Simulation summary

Formula & Space group & Method & Volume [Å³ per atom] & measured \\
\hline
Nb2ScZnN5 & P4/mmm & r2SCAN & 12.9 & - \\
IrSc2O5 & P1 & r2SCAN & 11.4 & - \\
Al2FeSi2 & C2/m & r2SCAN & 13.9 & - \\
Ca3SiSe5 & Pmn21 & r2SCAN & 27.9 & - \\
PdLu6Ba6Rb8Te7O42 & R-3 & r2SCAN & 14.1 & - \\
Ti3O2 & C2/m & r2SCAN+U & 11.7 & - \\
Zn3TiO5 & Pc & r2SCAN & 11.1 & - \\
MoScO4 & Pbcn & r2SCAN+U & 11.5 & - \\
In2MoO5 & P21/c & r2SCAN+U & 12.1 & - \\
perovskite VYO3 & Pnma & HSE06 & 11.2 & volume = 11.14 Å³/atom (diffraction) \\
ZrNbWN5 & Pnma & r2SCAN & 12.9 & - \\
Ga5BaSi3 & Cm & r2SCAN & 21.1 & - \\
BaTiP2 & Cmcm & r2SCAN & 24.5 & - \\
Zr4Y4O5N4I6 & P-4m2 & r2SCAN+rVV10 & 22.5 & - \\
RuGaO4 & I41md & HSE06 & 10.2 & - \\
cadmium telluride & Pbca & HSE06+D3 & 33.7 & CdTe (F-43m): volume = 34.01 Å³/atom (diffraction) \\